Simulation summary

HfTi3Si4 in Pmn21, -1.5% biaxial strain in the (001) plane | LDA | volume per atom: 14.4 Å3/atom
SiMoN2 in R-3m, #166 | PET-OMAD-S (machine-learned potential) (remark: without LO-TO splitting) | highest phonon wavenumber at q = 0 (without LO–TO splitting): 696 cm⁻¹
WPCl, two-dimensional crystal, +2% biaxial strain in its plane | PBE | lowest optical phonon frequency at Γ (imaginary shown as negative): 190.3 cm⁻¹
copper aluminum germanide Cu6AlGe in Pmm2, #25 | PBEsol | crystallographic density Dx: 8.238 g/cm³ | ⟨dNN⟩: 2.559 Å | a-axis lattice constant: 4.168 Å | unit-cell parameter b: 5.176 Å | c lattice constant: 4.493 Å | Ge-site bond length averaged over the 12 nearest neighbours: 2.581 Å
CuSbC2O6 in R-3 | PBE+U+D3 | harmonic mean of the directional hole effective masses: 2.282 m_e
Pb2SbVO6 in Amm2, #38, +2% uniaxial strain along [010] | HSE06 | magnetization M: 0.18 μB/atom
Ga3ScO6 in Cm, -1.2% biaxial strain in the (001) plane | PBEsol | E_strain: 3.307 meV atom⁻¹ | avg. in-plane stress (+ = tension): -3.646 GPa
hafnium tantalum tungsten nitride HfTaWN3 in Imm2, #44 | r2SCAN | calculated bandgap energy: 0.00 eV
indium lithium oxide InLiO in P4/mmm, #123, at 7.5 GPa | LDA (remark: without LO-TO splitting) | highest phonon wavenumber at q = 0 (without LO–TO splitting): 416 cm⁻¹
AlPN2, two-dimensional crystal | r2SCAN | CBM effective mass: 0.30 m_e
MgHg7O8 in P3m1 | SevenNet-0 (machine-learned potential) | lowest optical phonon frequency at Γ (imaginary shown as negative): 11.01 cm⁻¹
BaSrHfTiO6 in P4/nmm, #129, -0.75% biaxial strain in the (001) plane | r2SCAN (remark: doubtful) | CBM effective mass: 0.72 m_e
Ga4SeS3, two-dimensional crystal, +0.8% uniaxial strain in its plane, at right angles to a shortest lattice vector | r2SCAN | lateral strain ε_lat (in-plane): -0.180 %
niobium manganese carbide NbMnC in Pnc2, #30, +3.6% uniaxial strain along [001] | r2SCAN | magnetization M: 0.70 μB/atom
MnCoTe2S2 in Pm, #6, +2.4% biaxial strain in the (001) plane | PBE (remark: doubtful) | longest S–X distance (X = first-shell neighbor): 2.851 Å | (001) out-of-plane strain: -0.757 %
Pb2Mn2PAs in Pmm2, #25 | MACE-MPA-0 (machine-learned potential) (remark: doubtful: it relaxed to a cell whose proportions differ from the given one's by over 8%; without LO-TO splitting) | highest phonon wavenumber at q = 0 (without LO–TO splitting): 293 cm⁻¹
intermetallic CoPtAl5 in Cm, #8 | PBEsol | volume per atom: 14.2 Å3/atom
molybdenum chromium telluride MoCrTe4 in P-6m2, #187, +2.25% shear strain between [11-20] and [1-100] | vdW-DF-cx | calculated bandgap energy: 0.00 eV
manganese bromide MnBr2 in C2/m, #12, at 1.5 GPa | r2SCAN | maximum spin magnetic moment on a single atom: 4.483 μ_B [observed: MnBr2 (CdI2 type, P-3m1) at ambient pressure: ordered moment = 5 μB (for Mn)]
MoSSe in P-3m1, #164 | r2SCAN+rVV10 | volume per atom: 19.4 Å3/atom
holmium nickel arsenide HoNi4As2 in P42/mnm, #136 | PBE | a-axis lattice constant: 7.215 Å | c lattice constant: 3.778 Å
W3MoS8 in P-6m2 | PBE+D3(BJ) | calculated bandgap energy: 0.82 eV [observed: Mo0.25W0.75S2 (alloy, P63/mmc): optical gap = 1.9 eV (1 layer, reflectance contrast at room temperature)]
sodium silver indium phosphide Na2AgInP2 in P-4m2, #115 | PBE (remark: doubtful) | modulus of rigidity (Hill average): 14.30 GPa | Young's modulus E in the Hill approximation: 38.49 GPa | elastic tensor component C11: 81.29 GPa | elastic tensor component C12: 25.33 GPa | elastic tensor component C13: 23.03 GPa | elastic tensor component C33: 71.25 GPa
NaFeSn2O6 in C2/c, +1.6% biaxial strain in the (001) plane, other dimensions held | PBEsol (remark: not the ground state) | maximum spin magnetic moment on a single atom: 3.978 μ_B | E_strain: 3.072 meV atom⁻¹ | avg. in-plane stress (+ = tension): 2.527 GPa
magnesium cadmium zinc oxide Mg3CdZn4O8 in Pm, #6, +2.4% biaxial strain in the (001) plane | r2SCAN | longest Cd–X distance (X = first-shell neighbor): 2.245 Å | (001) out-of-plane strain: -2.671 %
MgYAuCd in F-43m, on the lattice of MgYAuIn | LDA | calculated bandgap energy: 0.00 eV
scandium gallium aluminum nitride Sc3Ga2AlN6 in Cm, #8 | r2SCAN | CBM effective mass: 0.33 m_e
Y2Mn2O7 in Fd-3m | PBEsol | CBM effective mass: 0.85 m_e
SnSi5C6 in P3m1, #156, +2.4% uniaxial strain along [0001] | GFN1-xTB (tight binding) | volume per atom: 11.8 Å3/atom
SrCaW2S6 in P4/mmm | PET-OMAD-S (machine-learned potential) (remark: without LO-TO splitting) | highest phonon wavenumber at q = 0 (without LO–TO splitting): 483 cm⁻¹
Sn2Te3S in Cm, #8 | r2SCAN+D3(BJ) | volume per atom: 30.0 Å3/atom
α-BeCl2 in Ibam, #72, -2% biaxial strain in the (100) plane | LDA | harmonic mean of the directional hole effective masses: 2.996 m_e